formula  symmetry  system  functional  remark  result  lab value
B1 HgS  -  keeping the CdS lattice  MACE-MPA-0 (machine-learned potential)  -  VRH shear modulus G 22.44 GPa; Hill Young's modulus E_H 61.87 GPa; C11 115.2 GPa; C12 69.73 GPa; C44 22.25 GPa; Poisson's ratio ν_H in the Hill approximation 0.379  -
MgHg3S2Se2  Amm2  -  SevenNet-0 (machine-learned potential)  -  VRH shear modulus G 12.57 GPa; Hill Young's modulus E_H 34.48 GPa  -
orthorhombic FeSe2  -  -  LDA  -  VRH shear modulus G 110.3 GPa; Hill Young's modulus E_H 265.8 GPa  -
YAg3B  Pm-3m  keeping the YRh3B lattice  PET-OMat-S (machine-learned potential)  -  VRH shear modulus G 63.26 GPa; Hill Young's modulus E_H 174.3 GPa; C11 411.9 GPa; C12 150.9 GPa; C44 37.15 GPa; Poisson's ratio ν_H in the Hill approximation 0.378  -
Sr2ZrNbO6  P4/mmm  -  SevenNet-0 (machine-learned potential)  -  VRH shear modulus G 71.49 GPa; Hill Young's modulus E_H 186.2 GPa; C11 301.9 GPa; C12 80.86 GPa; C13 85.95 GPa; C33 304.0 GPa  -
spinel CdY2Se4  -  -  PET-OMat-S (machine-learned potential)  -  VRH shear modulus G 17.75 GPa; Hill Young's modulus E_H 47.74 GPa; C11 68.35 GPa; C12 42.81 GPa; C44 22.13 GPa; Poisson's ratio ν_H in the Hill approximation 0.345  -
CsRbSnBr6  F-43m  on the lattice of CsRbSnI6  optB88-vdW  -  VRH shear modulus G 2.74 GPa; Hill Young's modulus E_H 6.17 GPa; C11 6.24 GPa; C12 0.98 GPa; C44 2.82 GPa  -
Ga5AlAs5P  P3m1  -  MACE-MPA-0 (machine-learned potential)  -  VRH shear modulus G 34.67 GPa; Hill Young's modulus E_H 89.79 GPa; C11 120.7 GPa; C12 54.41 GPa; C13 38.45 GPa; C33 153.8 GPa  -
LaPb3  Pm-3m  keeping the LaSn3 lattice  PBE  -  VRH shear modulus G 30.39 GPa; Hill Young's modulus E_H 79.98 GPa; C11 98.53 GPa; C12 59.22 GPa; C44 40.71 GPa; Poisson's ratio ν_H in the Hill approximation 0.316  -
GaP  F-43m  keeping the GaAs lattice  PBE  -  VRH shear modulus G 42.07 GPa; Hill Young's modulus E_H 92.70 GPa; C11 83.82 GPa; C12 16.29 GPa; C44 48.72 GPa  GaP (zincblende, F-43m): C44 70.47 GPa (single crystal, 300 K, n-type, 1-8e16 cm-3); unstrained GaP (F-43m): shear modulus 56 GPa (polycrystal, 298 K), Young's modulus 140 GPa; unstrained GaP (cubic, F-43m): C12 62.5 GPa (single crystal); unstrained GaP (zinc blende, F-43m): C11 140.5 GPa (300 K)
ZB GaAs  -  -  MACE-MPA-0+D3(BJ) (machine-learned potential)  -  VRH shear modulus G 36.71 GPa; Hill Young's modulus E_H 94.49 GPa; C11 105.8 GPa; C12 57.88 GPa; C44 48.88 GPa; Poisson's ratio ν_H in the Hill approximation 0.287  shear modulus 48.8 GPa (zincblende, isotropic polycrystal average), Young's modulus 117 GPa, C11 119 GPa (cubic, 298 K), C12 53.8 GPa (cubic, single crystal), C44 59.44 GPa (single crystal, 300 K), Poisson's ratio 0.25
Zr2NbCN2  Pm  -  MACE-MPA-0 (machine-learned potential)  -  VRH shear modulus G 93.65 GPa; Hill Young's modulus E_H 247.4 GPa  -
InTl4AlSb6  Cm  -  PET-OMAD-S (machine-learned potential)  -  VRH shear modulus G 17.14 GPa; Hill Young's modulus E_H 44.90 GPa; Poisson's ratio ν_H in the Hill approximation 0.310; longitudinal wave speed c_L in a polycrystal 3.045 km s⁻¹; transverse acoustic velocity v_T in polycrystalline form 1.599 km s⁻¹; Θ_D (elastic) 162.9 K  -
Mn2SnTiO6  R3  -  rigid-ion Morse (force field)  -  VRH shear modulus G 68.34 GPa; Hill Young's modulus E_H 176.3 GPa; C11 279.0 GPa; C12 110.6 GPa; C13 74.14 GPa; C33 205.1 GPa  -
MnCo2  Fd-3m  -  PET-OMat-S (machine-learned potential)  -  VRH shear modulus G 51.39 GPa; Hill Young's modulus E_H 139.0 GPa; C11 196.6 GPa; C12 136.7 GPa; C44 73.82 GPa; Poisson's ratio ν_H in the Hill approximation 0.352  -
Fe7Co5Ni2  P2/m  -  MACE-MPA-0 (machine-learned potential)  -  VRH shear modulus G 82.96 GPa; Hill Young's modulus E_H 217.9 GPa  -
Li2NbBiO6  R3  -  PBEsol  -  VRH shear modulus G 28.84 GPa; Hill Young's modulus E_H 76.09 GPa; C11 162.9 GPa; C12 83.23 GPa; C13 19.18 GPa  -
ordered In0.5Ga0.5P  P3m1  -  PBEsol  -  VRH shear modulus G 39.23 GPa; Hill Young's modulus E_H 99.83 GPa; C11 127.0 GPa; C12 48.60 GPa; C13 37.36 GPa  -
Ba2TiSnO6  P4/mmm  on the lattice of Sr2TiSnO6  MACE-MPA-0 (machine-learned potential)  -  VRH shear modulus G 112.6 GPa; Hill Young's modulus E_H 284.5 GPa; C11 348.0 GPa; C12 122.1 GPa; C13 124.6 GPa; C33 363.8 GPa  -
gamma-Fe  -  -  PET-OMat-S (machine-learned potential)  not the ground state  VRH shear modulus G 99.38 GPa; Hill Young's modulus E_H 227.1 GPa; C11 165.4 GPa; C12 76.14 GPa; C44 168.4 GPa; Poisson's ratio ν_H in the Hill approximation 0.143  Young's modulus 120 GPa (austenite (fcc), 1185 K, dynamic technique), C11 154 GPa (fcc, 1428 K), C12 122 GPa (fcc, 1428 K), C44 77 GPa (fcc, 1428 K); Fe (Im-3m): Poisson's ratio 0.29 (Armco iron); Fe (bcc, Im-3m): shear modulus 81 GPa
Fe14CoNi  Cmmm  -  EAM (force field)  -  VRH shear modulus G 75.52 GPa; Hill Young's modulus E_H 197.4 GPa; Poisson's ratio ν_H in the Hill approximation 0.307; longitudinal wave speed c_L in a polycrystal 5.824 km s⁻¹; transverse acoustic velocity v_T in polycrystalline form 3.073 km s⁻¹; Θ_D (elastic) 450.9 K  -
CdHg2Se3  Imm2  -  Stillinger-Weber (force field)  -  VRH shear modulus G 22.47 GPa; Hill Young's modulus E_H 58.96 GPa; Poisson's ratio ν_H in the Hill approximation 0.312; longitudinal wave speed c_L in a polycrystal 3.328 km s⁻¹; transverse acoustic velocity v_T in polycrystalline form 1.740 km s⁻¹; Θ_D (elastic) 190.9 K  -
In4Al2P3Sb3  Cm  -  PBEsol  -  VRH shear modulus G 27.52 GPa; Hill Young's modulus E_H 71.04 GPa  -
LaIn2BO6  R32  -  MACE-MPA-0 (machine-learned potential)  -  VRH shear modulus G 17.92 GPa; Hill Young's modulus E_H 50.64 GPa; C11 144.4 GPa; C12 117.3 GPa; C13 57.18 GPa; C33 137.6 GPa  -